Simulation summary

r²SCAN+U shifted to the HSE06 gap run on Mn2ScO4 in Imma finished: calculated offset of the absorption onset above the band gap = 0.15 eV, energy at which direct absorption first reaches 10 per micrometre = 2.49 eV, direct absorption coefficient at 589 nm = 0.00 per μm, theoretical maximum power conversion efficiency of a 0.5 μm thick solar cell from direct absorption = 14.0 %
r2SCAN run on W3Cr in Fm-3m finished: g(EF) = 0.33 per eV per atom
r2SCAN run on sodalite-type Sr4Al6O12(SO4) in I-43m finished: rigidity modulus = 44.8 GPa, modulus of elasticity = 115 GPa, negative ratio of transverse to axial strain = 0.29, ρ = 3.11 g/cm^3, K = 91.2 GPa, universal anisotropy = 0.52
r2SCAN run on HgOs2F11 in C2/m finished: size of the spin moment per mercury atom with spin-orbit interaction included = 0.32 μB, size of the spin moment per osmium atom with spin-orbit interaction included = 1.23 μB
r²SCAN+rVV10 shifted to the HSE06 gap run on Tl3Sm3NpS8 in R-3m finished: refractive index extrapolated to infinite wavelength = 2.46, high-frequency dielectric constant ε∞ = 6.03, refractive index at 589 nm = 2.63, optical birefringence (λ → ∞) = 0.023, birefringence value (Δn) at λ = 589 nm = 0.049, energy at which direct absorption first reaches 1 per micrometre = 2.41 eV
r2SCAN run on WPd12 in Im-3 finished: calculated energy band gap = 0.0 eV
r²SCAN+rVV10 shifted to the HSE06 gap run on KPbPS4 in Pnma finished: a-axis refractive index at 589 nm = 2.40, nb(589 nm) = 2.45, nc(589 nm) = 2.52
r²SCAN+U run on Ba3PbFe2O9 in P-3m1 finished: (ρλ)_max (worst transport axis) = 49.8 ×10⁻¹⁶ Ω m², transport spin polarisation = 100 %
r2SCAN run on Na2LiBiMg2O6 in C2/m finished: conduction-band density-of-states effective mass = 0.54 m₀, effective density of states at the conduction band edge at 300 K = 9.9e+18 cm⁻³, energy separation to the next conduction band = 4.39 eV, effective hole mass = 4.6 m₀, hole density-of-states effective mass = 9.1 m₀, NV (300 K) = 6.9e+20 cm⁻³
r²SCAN with spin–orbit coupling run on K3TeS2 in P-62m finished: r2SCAN+SOC band gap = 0.43 eV
r²SCAN+U shifted to the HSE06 gap run on CuCo3(PO4)4 in Pm finished: refractive index extrapolated to infinite wavelength = 2.19, high-frequency dielectric constant ε∞ = 4.81, refractive index at 589 nm = 2.55, optical birefringence (λ → ∞) = 0.356, birefringence value (Δn) at λ = 589 nm = 0.691, energy at which direct absorption first reaches 1 per micrometre = 1.67 eV
r2SCAN run on SrCmIO6 in P-31c finished: effective mass of electrons = 0.66 m₀
GW (G0W0@HSE06) run on cubic antiperovskite Ca3GeO in Pm-3m finished: calculated energy band gap = 0.9 eV; vs expt.: Ca3GeO (Imma): optical gap = 0.8 eV (from a Tauc plot for a direct gap, at room temperature, by diffuse reflectance, on a pressed powder)
r2SCAN run on monoclinic celsian BaAl2Si2O8 finished: occupation n_2p per O atom = 5.2, band center ε_2p − E_VBM of occupied O states = -2.21 eV
r²SCAN+U run on Ra2YCu2CoO7 in Pmmm finished: V/N = 14 Å³/atom
r²SCAN+rVV10 run on TiNiBi in Pmma (remark: elastically unstable) finished: elastic constant C11 = 105 GPa, elastic constant C12 = 76.8 GPa, elastic constant C13 = 31.3 GPa, elastic constant C22 = 180 GPa, elastic constant C23 = 9.3 GPa, elastic constant C33 = 71.0 GPa